DFT results

- rock-salt TiC (Fm-3m, no. 225): DFT-PBEsol a 4.293 Å, calculated density 5.026 g cm⁻³, ⟨dNN⟩ 2.147 Å, average distance between Ti and its 6 nearest neighbours 2.147 Å [experiment: a = 4.327 Å (NaCl type, 298 K), density = 4.9 g/cm³ (cubic)]
- B1 YS, +0.8% biaxial strain in the (001) plane: rev-vdW-DF2 mean atomic volume 21 A^3/atom [experiment: unstrained YS (Fm-3m): volume = 20.65 Å³/atom (diffraction)]
- AlN: PET-MAD-S 1.6 (machine-learned potential) average κL at 300 K 279.3 W/m·K, phonon thermal conductivity perpendicular to the c-axis at 300 K 284.5 W/m·K, c-axis κ_lat at 300 K 268.9 W/m·K, direction-averaged lattice contribution to the thermal conductivity at 300 K with every element isotopically pure 279.6 W/m·K [experiment: thermal conductivity = 2.85 W/(cm K) (wurtzite, 300 K, highest measured value), thermal conductivity = 285 W/(m K) (300 K), thermal conductivity = 250 W/(m K) (ceramic)]
- orthorhombic NiCoTa2 (Pmmm, no. 47): DFT-PBEsol ρ(300 K) 20 μΩ·cm
- hexagonal Au2InSb (P-6m2, no. 187): DFT (r2SCAN) electronic DOS in a window of about ±0.2 eV centered on the Fermi energy 0.324 states/eV per atom, mean Fermi speed 9.660 10⁵ m/s, ħω_p (directional average) 6.322 eV, Drude plasma frequency for light polarized in the basal plane 6.609 eV, ħω_p,c 5.704 eV, product of resistivity and electron mean free path, averaged over directions 13.23 10⁻¹⁶ Ω m²
- Al2AsP (P-4m2): PET-OMat-S+D3(BJ) (machine-learned potential) mixing energy relative to AlP and AlAs in the F-43m structure 5.660 meV/atom
- body-centered cubic V: DFT-PBEsol mean atomic volume 13 A^3/atom [experiment: volume = 13.85 Å³/atom (diffraction)]
- cubic BP, +2.25% shear strain between [110] and [001]: HSEsol calculated band gap 1.8 eV [experiment: unstrained BP (adamantine, F-43m): band gap = 2.0 eV (300 K)]
- tetragonal MgNaAs (P4/nmm, no. 129), +2% biaxial strain in the (001) plane: DFT-PBEsol direction-averaged hole mass mh (harmonic mean) 0.247 mₑ, strain energy per atom 3.444 meV/atom, mean biaxial stress (tension positive) 1.313 GPa
- tetragonal AlBAs2 (P-4m2, no. 115): PET-OMat-S (machine-learned potential) mean atomic volume 19 A^3/atom
- C15 NaAu2: DFT-PBE electronic DOS in a window of about ±0.2 eV centered on the Fermi energy 0.245 states/eV per atom
- antifluorite SnMg2: DFT (r2SCAN) mean atomic volume 26 A^3/atom [experiment: volume = 25.73 Å³/atom (diffraction)]
- trigonal AlInN2 (P3m1, no. 156), -2.4% biaxial strain in the (10-10) plane: GW (G₀W₀@PBEsol) calculated band gap 2.0 eV [experiment: Al0.5In0.5N (alloy, wurtzite, P63mc): optical gap = 2.56 eV (film, sputtered on sapphire, degenerate n-type 10^20-10^21 cm-3, Burstein-Moss shifted)]
- α-quartz SiO2 (P3121), +1% biaxial strain in the (0001) plane: DFT-PBEsol (remark: doubtful) direction-averaged hole mass mh (harmonic mean) 3.338 mₑ
- tetragonal BeLiP (P4/nmm, no. 129): PET-OMAD-S (machine-learned potential) elastic stiffness c44 42.98 GPa, Poisson's ratio from the Hill-averaged bulk and shear moduli 0.191, longitudinal acoustic velocity (polycrystalline average) 7.661 km/s, shear sound speed (polycrystalline) 4.734 km/s, Debye temperature from elastic wave velocities 665.3 K
- cubic TiOS (P213, no. 198), on the lattice of ZrOS: mBJ direction-averaged hole mass mh (harmonic mean) 0.820 mₑ